First-principles data

TaIrCu<sub>3</sub>Ni [R3m, rhombohedral]; DFT-PBEsol; volume: 12 Å³ per atom
Heusler DyPd2Sn; DFT-PBEsol; volume: 19 Å³ per atom; vs observed: volume = 18.97 Å³/atom (diffraction)
Ca3Hg2P4 [C2/m]; DFT-PBEsol; volume: 21 Å³ per atom
TaPt2Pd [Pmmn]; r2SCAN+SOC; volume: 15 Å³ per atom
MgCoO<sub>3</sub> [R-3, rhombohedral]; PET-OMat-S (machine-learned potential); volume: 10 Å³ per atom
CuBiO<sub>3</sub> [Pnma, orthorhombic]; DFT-PBEsol; volume: 12 Å³ per atom
AlGaTeSe<sub>4</sub> [I-4, tetragonal]; PET-OMAD-S (machine-learned potential); volume: 25 Å³ per atom
Y2Ag2Mg3 [C2/m]; DFT (r2SCAN); volume: 23 Å³ per atom